Simulation summary

monoclinic La2RhPdAu (P21/m, No. 11) | r²SCAN | reflectance (450 nm): 47 % | reflectance (550 nm): 49 % | reflectance (633 nm): 49 % | reflectance (650 nm): 49 %
Tl2MgSn2S6 (C2/m) | r2SCAN+rVV10 | energy of formation: -0.74 eV/atom
Cs3NpCl8 (Cc) | r2SCAN+U | electrons per atom (filled shells, Cs 5p): 6.0 | band centre from the valence band top (filled shells, Cs 5p): -6.24 eV | electrons per atom (filled shells, Np 6d): 2.4 | electrons per atom (filled shells, Np 5f): 3.7 | band centre from the valence band top (filled shells, Np 5f): -1.71 eV | electrons per atom (filled shells, Cl 3p): 5.4
triclinic GeSi15 (P-1, No. 2) | r²SCAN | bulk modulus: 95 GPa
trigonal Mg3NbCo8 (P3m1, No. 156) | r²SCAN | energy of formation: -0.01 eV/atom
cubic Cu3HfTe4 (P-43m, No. 215) | r2SCAN+rVV10 | nearest neighbours (Cu–Te): 2.62 Å | nearest neighbours (Hf–Te): 2.73 Å
tetragonal Cs2TlVOF5 (I4mm, No. 107) | r2SCAN+U | net moment: 0.10 μB/atom
orthorhombic La2Nb3O8S2 (Pnnm, No. 58) | r2SCAN shifted to the HSE06 gap | refractive index at long wavelengths: 2.44 | electronic permittivity: 5.93 | refractive index at 589 nm: 2.62 | birefringence at long wavelengths: 0.249 | birefringence at 589 nm: 0.507 | onset of direct absorption at 1 per μm: 2.38 eV
monoclinic Na2CeAcSe4 (P2/m, No. 10) | r2SCAN+rVV10 | energy of formation: -1.97 eV/atom
HfP2O6F2 (P-3m1) | r2SCAN+rVV10 shifted to the HSE06 gap | refractive index at long wavelengths: 1.61 | electronic permittivity: 2.58 | refractive index at 589 nm: 1.62 | birefringence at long wavelengths: 0.059 | birefringence at 589 nm: 0.063 | Abbe number: 64
cubic LiSr2RhO6 (Fm-3m, No. 225) | r²SCAN | site moments (Rh): 1.22 μB | site moments (O): 0.37 μB
tetragonal TaMn2Ga5 (I4/mmm, No. 139) | r²SCAN | log moment slope with log volume: 1.20 | hydrostatic bulk modulus: 109 GPa
monoclinic Sr4PtIn (C2/c, No. 15) | r²SCAN | theoretical band gap with spin-orbit coupling: 0.00 eV
orthorhombic TiTa5W6 (Immm, No. 71) | r²SCAN | colour CIELAB (L*): 74 | colour CIELAB (a*): 3 | colour CIELAB (b*): -1 | colour CIELAB (C*): 3
tetragonal Y2NiIn8 (P4/mmm, No. 123) | r²SCAN | states at the Fermi level per eV per atom of its element (Y 4d): 0.49 | states at the Fermi level per eV per atom of its element (Ni 3d): 0.46 | states at the Fermi level per eV per atom of its element (In 5s): 0.091 | states at the Fermi level per eV per atom of its element (In 5p): 0.24
X1 phase Y2SiO5 | r²SCAN | bulk over shear modulus: 2.39 | longitudinal sound speed: 7.03 km/s | transverse sound speed: 3.64 km/s | mean sound speed: 4.08 km/s | Debye temperature: 523 K | minimum lattice thermal conductivity: 1.5 W/(m K)
orthorhombic FePd3Cu (Cmcm, No. 63) | r²SCAN (remark: metallic, and in good metals electrons carry most of the heat) | bulk over shear modulus: 2.86 | longitudinal sound speed: 4.98 km/s | transverse sound speed: 2.43 km/s | mean sound speed: 2.73 km/s | Debye temperature: 339 K | minimum lattice thermal conductivity: 0.95 W/(m K)
La4FeRu3As4O4 (P-42m), 99Ru Mössbauer spectrum | r²SCAN | mean isomer shift against Ru metal: -0.48 mm/s
Mg3Au4In (P4/mmm) | r²SCAN | mean Bader charge (Mg): 1.63 e | mean Bader charge (Au): -1.37 e | mean Bader charge (In): 0.60 e
tetragonal Fe2CoPtN (P4/mmm, No. 123) | r²SCAN | mean Bader basin volume (Fe): 9.3 Å³ | mean Bader basin volume (Co): 9.7 Å³ | mean Bader basin volume (Pt): 19.8 Å³ | mean Bader basin volume (N): 8.3 Å³
K4AgBr5 (I4) | r2SCAN + spin-orbit coupling | valence spin splitting: 0.00 meV | conduction spin splitting: 0.00 meV
Li2InAlTe4 (I-4) | r2SCAN+rVV10 | energy of formation: -0.79 eV/atom
orthorhombic K2AgCdBr5 (Cmc21, No. 36) | r2SCAN+rVV10 | electron mass (along a): 0.34 m_e | electron mass (along c): 0.35 m_e | electron mass (along b): 0.46 m_e
monoclinic Pd2Pt4Cu (C2/m, No. 12) | r²SCAN | interband ε2 (3 eV): 11 | interband ε2 (5 eV): 4.6
Li3AlGeO5 (Pna21) | r²SCAN | elastic constant (C11): 162 GPa | elastic constant (C12): 58.1 GPa | elastic constant (C13): 49.7 GPa | elastic constant (C22): 137 GPa | elastic constant (C23): 49.4 GPa | elastic constant (C33): 157 GPa
monoclinic Sc4Te4Se (C2/m, No. 12) | r2SCAN+rVV10 | field gradient Vzz (Se): -1.56 ×10²¹ V/m² | field gradient's asymmetry (Se): 0.63
β-K2CO3 | r²SCAN | energy of formation: -1.91 eV/atom; vs measured: K2CO3 (P21/c): formation enthalpy = -1151 kJ/mol (298 K, compiled standard value)
tetragonal YbHCl (P4/nmm, No. 129) | r2SCAN shifted to the HSE06 gap | refractive index at 589 nm (across c): 2.30 | refractive index at 589 nm (along c): 2.19
tetragonal BaRhSn3 (I4mm, No. 107) | r²SCAN | absorption of a small sphere in water (400 to 700 nm): 18 μm²/μm³ | absorption of a small sphere in water (700 to 1350 nm): 5.7 μm²/μm³
monoclinic MnN2F2 (C2/m, No. 12) | r2SCAN+rVV10 | other spins edge below the valence band top: 3.87 eV | other spins edge above the conduction band bottom: 0.01 eV
hexagonal AgBiSeS (P63mc, No. 186) | r2SCAN shifted to the HSE06 gap + spin-orbit coupling | theoretical onset above band gap: 0.20 eV | onset of direct absorption at 10 per μm: 1.43 eV | direct absorption at 589 nm: 34 per μm | efficiency of an ideal solar cell 0.5 μm thick by direct absorption: 24.5 %
orthorhombic Hf2TiC3 (Pnma, No. 62) | r²SCAN | electrons per atom (filled shells, Hf 5d): 2.8 | electrons per atom (filled shells, Ti 3d): 2.6 | band centre from the Fermi level (filled shells, Ti 3d): -2.74 eV | electrons per atom (filled shells, C 2p): 3.3 | band centre from the Fermi level (filled shells, C 2p): -2.88 eV